Within DFT (r2SCAN), NbB2 (space group R-3m) is found to have a density of 6.001 g/cc, an average nearest-neighbor distance of 1.998 Å, a lattice constant a of 3.014 Å, a lattice constant c of 12.09 Å and an average nearest-neighbor distance at the 8-coordinate Nb site of 2.411 Å. Experimentally, NbB2 (ε, hexagonal, P6/mmm) has a density of 7 g/cm³ (theoretical density).
Within DFT (r2SCAN), La2ZrN3 (space group P-3m1) is found to have a density of 7.182 g/cc, an average nearest-neighbor distance of 2.444 Å, a lattice constant a of 3.491 Å, a lattice constant c of 9.006 Å and an average nearest-neighbor distance at the 6-coordinate La site of 2.611 Å.
Within DFT (r2SCAN), ordered NiSe0.25Te0.75 (space group R3m) is found to have a density of 6.730 g/cc, an average nearest-neighbor distance of 2.381 Å, a lattice constant a of 3.923 Å, a lattice constant c of 38.69 Å and an average nearest-neighbor distance at the 4-coordinate Ni site of 2.415 Å.
AgAl2O3I (space group Cm) was studied in DFT (r2SCAN), where its density equals 4.993 g/cc, its average nearest-neighbor distance equals 1.987 Å, its lattice constant a equals 10.73 Å, its lattice parameter b equals 3.266 Å, its lattice constant c equals 6.488 Å and its cell angle beta (conventional cell) equals 100.1 deg.
Within DFT (r2SCAN), Li2BaSnO4 (space group I-42m) is found to have a density of 4.943 g/cc, an average nearest-neighbor distance of 2.083 Å, a lattice constant a of 5.541 Å, a lattice constant c of 7.307 Å and an average nearest-neighbor distance at the 4-coordinate Sn site of 1.968 Å.
Within DFT-PBEsol, Co2NiFe3 (space group C2/m) is found to have a density of 8.716 g/cc, an average nearest-neighbor distance of 2.417 Å, a lattice constant a of 7.287 Å, a lattice parameter b of 3.740 Å, a lattice constant c of 4.870 Å and a cell angle beta (conventional cell) of 98.91 deg.
Within hybrid DFT (HSE06), ZrTi2Pt3GeSi2 (space group Cm) is found to have a density of 9.443 g/cc, an average nearest-neighbor distance of 2.527 Å, a lattice constant a of 13.97 Å, a lattice parameter b of 4.208 Å, a lattice constant c of 5.960 Å and a cell angle beta (conventional cell) of 115.2 deg.
Within hybrid DFT (HSE06), Li2SiSSe2 (space group Cmc21) is found to have a density of 2.950 g/cc, an average nearest-neighbor distance of 2.312 Å, a lattice constant a of 12.32 Å, a lattice parameter b of 7.030 Å, a lattice constant c of 6.029 Å and an average nearest-neighbor distance at the 4-coordinate Si site of 2.212 Å.
PbIn2S2Te2 (space group R3m) was studied in rVV10, where its density equals 6.272 g/cc, its average nearest-neighbor distance equals 2.883 Å, its lattice constant a equals 4.145 Å, its lattice constant c equals 40.36 Å and its average nearest-neighbor distance at the 6-coordinate Pb site equals 3.190 Å.
ScAlPAs (space group P3m1) was studied in DFT (r2SCAN), where its density equals 3.021 g/cc, its average nearest-neighbor distance equals 2.461 Å, its lattice constant a equals 4.084 Å, its lattice constant c equals 13.53 Å and its average nearest-neighbor distance at the 4-coordinate Sc site equals 2.570 Å.
Within DFT (r2SCAN), Ca4AlAs (space group P4/mmm) is found to have a density of 2.256 g/cc, an average nearest-neighbor distance of 3.151 Å, a lattice constant a of 5.169 Å, a lattice constant c of 7.225 Å and an average nearest-neighbor distance at the 8-coordinate Al site of 3.149 Å.
ordered CdSiP1.5Sb0.5 (space group C2) was studied in DFT (r2SCAN), where its density equals 4.425 g/cc, its average nearest-neighbor distance equals 2.372 Å, its lattice constant a equals 12.18 Å, its lattice parameter b equals 5.809 Å, its lattice constant c equals 5.923 Å and its cell angle beta (conventional cell) equals 117.4 deg.
Within DFT (r2SCAN), L21 TaCo2Al (-1.5% biaxial strain in the (001) plane) is found to have a density of 10.59 g/cc, an average nearest-neighbor distance of 2.551 Å, a minimum first-shell distance around Ta of 2.551 Å, a maximum first-shell Ta–neighbour separation r_max of 2.551 Å and an out-of-plane strain normal to (001) of 1.487 %.
Within DFT (r2SCAN), ZrZn5Ga (space group P4/mmm) is found to have a density of 6.796 g/cc, an average nearest-neighbor distance of 2.665 Å, a lattice constant a of 4.000 Å, a lattice constant c of 7.450 Å and an average distance from the Zn site to the atoms in its nearest-neighbour shell of 2.851 Å.
Ti2Ru3Al (space group Cmmm) was studied in DFT (r2SCAN), where its density equals 8.413 g/cc, its average nearest-neighbor distance equals 2.612 Å, its lattice constant a equals 4.280 Å, its lattice parameter b equals 12.86 Å, its lattice constant c equals 3.055 Å and its average nearest-neighbor distance at the 14-coordinate Ti site equals 2.808 Å.
SrMg2BiSb (space group Cmcm) was studied in hybrid DFT (HSE06), where its density equals 5.145 g/cc, its average nearest-neighbor distance equals 3.046 Å, its lattice constant a equals 6.392 Å, its lattice parameter b equals 14.76 Å, its lattice constant c equals 6.390 Å and its mean Bi–neighbor distance (4 nearest neighbors) equals 2.949 Å.
RbLiSe (space group P4/nmm) was studied in DFT (r2SCAN), where its density equals 3.574 g/cc, its average nearest-neighbor distance equals 2.926 Å, its lattice constant a equals 4.602 Å, its lattice constant c equals 7.521 Å and its average nearest-neighbor distance at the 9-coordinate Rb site equals 3.471 Å.
ThCr2Si2-type BaZn2P2 was studied in DFT (r2SCAN), where its density equals 5.153 g/cc, its average nearest-neighbor distance equals 2.652 Å, its lattice constant a equals 4.003 Å, its lattice constant c equals 13.28 Å and its average nearest-neighbor distance at the 4-coordinate Zn site equals 2.466 Å. In experiments on BaZn2P2 (I4/mmm), a = 4.019, c = 13.228 Å (diffraction).
WMoIrRu (space group Pmmm) was studied in DFT (r2SCAN), where its density equals 16.15 g/cc, its average nearest-neighbor distance equals 2.744 Å, its lattice constant a equals 3.856 Å, its lattice parameter b equals 3.904 Å, its lattice constant c equals 3.913 Å and its average nearest-neighbor distance at the 12-coordinate Ru site equals 2.751 Å.
Within DFT (r2SCAN), TiMnRhGe (space group F-43m) is found to have a density of 8.813 g/cc, an average nearest-neighbor distance of 2.573 Å, a lattice constant a of 5.942 Å and an average nearest-neighbor distance at the 8-coordinate Ge site of 2.573 Å.
FeNbVO6 (space group P1) was studied in DFT-PBEsol, where its density equals 4.714 g/cc, its average nearest-neighbor distance equals 1.819 Å, its lattice constant a equals 3.732 Å, its lattice parameter b equals 5.113 Å, its lattice constant c equals 6.258 Å and its average nearest-neighbor distance at the 4-coordinate Fe site equals 1.903 Å.
Within DFT (r2SCAN), MnRh2 (space group C2/m) (remark: not the ground state) is found to have a density of 10.41 g/cc, an average nearest-neighbor distance of 2.654 Å, a lattice constant a of 8.380 Å, a lattice parameter b of 3.850 Å, a lattice constant c of 5.352 Å and a cell angle beta (conventional cell) of 105.6 deg.
ordered HfSn0.5Ge0.5O4 (space group C222) was studied in DFT (r2SCAN), where its density equals 7.184 g/cc, its average nearest-neighbor distance equals 1.970 Å, its lattice constant a equals 5.495 Å, its lattice parameter b equals 10.33 Å, its lattice constant c equals 5.507 Å and its mean Sn–neighbor distance (6 nearest neighbors) equals 2.059 Å.
Na2Ga2OSe3 (space group C2) was studied in hybrid DFT (HSE06), where its density equals 4.030 g/cc, its average nearest-neighbor distance equals 2.202 Å, its lattice constant a equals 10.57 Å, its lattice parameter b equals 6.370 Å, its lattice constant c equals 6.125 Å and its cell angle beta (conventional cell) equals 118.9 deg.
VWSe3Te (space group P3m1) was studied in r2SCAN+D3(BJ), where its density equals 7.667 g/cc, its average nearest-neighbor distance equals 2.540 Å, its lattice constant a equals 3.368 Å, its lattice constant c equals 13.21 Å and its average nearest-neighbor distance at the 6-coordinate V site equals 2.572 Å.
Within DFT (r2SCAN), Nb4W3Al (space group Pmmm) is found to have a density of 11.71 g/cc, an average nearest-neighbor distance of 2.774 Å, a lattice constant a of 3.277 Å, a lattice parameter b of 4.508 Å, a lattice constant c of 9.122 Å and an average distance from the Nb site to the atoms in its nearest-neighbour shell of 2.952 Å.
Within r2SCAN+D3(BJ), ordered AuGaS1.5Se0.5 (space group R3m) is found to have a density of 6.198 g/cc, an average nearest-neighbor distance of 2.366 Å, a lattice constant a of 3.856 Å, a lattice constant c of 44.23 Å and an average nearest-neighbor distance at the 4-coordinate Au site of 2.454 Å.
Sr2Pd3In (space group R-3m) was studied in DFT (r2SCAN), where its density equals 7.688 g/cc, its average nearest-neighbor distance equals 2.915 Å, its lattice constant a equals 5.891 Å, its lattice constant c equals 13.14 Å and its average nearest-neighbor distance at the 16-coordinate Sr site equals 3.390 Å.
Within DFT (r2SCAN), ordered Cd0.75Hg0.25S (space group P-43m) is found to have a density of 5.412 g/cc, an average nearest-neighbor distance of 2.548 Å, a lattice constant a of 5.890 Å and an average nearest-neighbor distance at the 4-coordinate S site of 2.551 Å.
TaNi2 (space group Cmmm) was studied in DFT (r2SCAN), where its density equals 12.87 g/cc, its average nearest-neighbor distance equals 2.576 Å, its lattice constant a equals 3.657 Å, its lattice parameter b equals 11.43 Å, its lattice constant c equals 3.685 Å and its average nearest-neighbor distance at the 12-coordinate Ni site equals 2.622 Å.
Lu4Si3GeO14 (space group Pm) was studied in DFT (r2SCAN), where its density equals 6.525 g/cc, its average nearest-neighbor distance equals 1.737 Å, its lattice constant a equals 5.042 Å, its lattice parameter b equals 7.930 Å, its lattice constant c equals 7.311 Å and its cell angle beta (conventional cell) equals 109.8 deg.
Within DFT (r2SCAN), Pt2AgCu5 (space group I4/mmm) is found to have a density of 12.81 g/cc, an average nearest-neighbor distance of 2.624 Å, a lattice constant a of 5.448 Å, a lattice constant c of 7.126 Å and an average nearest-neighbor distance at the 12-coordinate Ag site of 2.657 Å.